Computed values

At the HISS level, the (010) triclinic Ti4Ir3 surface (P-1) (film thickness 11.5 Å) (remark: doubtful: it includes the strain energy of another functional's geometry) shows a surface formation energy of 2.24 J/m². According to DFT-r2SCAN, trigonal Ru2Co (P-3m1) has an a-axis lattice constant of 2.652 angstrom and a cell parameter along the c axis of 6.362 angstrom. According to DFT-r2SCAN, the S_Si defect (site 2 of 2) in β-FeSi2 (substitution level 1/16) has a largest atomic spin magnetic moment of 0.599 μB. At the DFT-PBEsol level, a film with its surfaces parallel to the (001) planes of Mg2Sc2Zr (around 11 Å in thickness, indices relative to the ordered structure's axes, outermost Mg exchanged for Li) shows a work function φ of 2.87 eV. At the mBEEF level, a (110) film of Mg3PdZn (about 9 Å thick (on the ordered crystal's own axes)) shows a DOS near EF (about ±0.2 eV) of 0.410 states/eV per atom. At the DFT-r2SCAN level, the (001) surface of TaNO (C2/m) (12.8 Å film) shows a calculated Eg of 2.06 eV. In the lab, bulk TaNO (C2/m) shows an optical gap of 2.15 eV (roughly, at an unstated temperature). At the r2SCAN+SOC level, the (111) surface of IrRh3 (Pm-3m) (6.6 Å film) shows a surface formation energy of 2.31 J/m². At the DFT-PBEsol level, a neutral Ti vacancy (15-fold site) in Ti3GeN (Cmcm) (30-atom cell) shows a DOS near EF (about ±0.4 eV) of 0.617 states/eV per atom.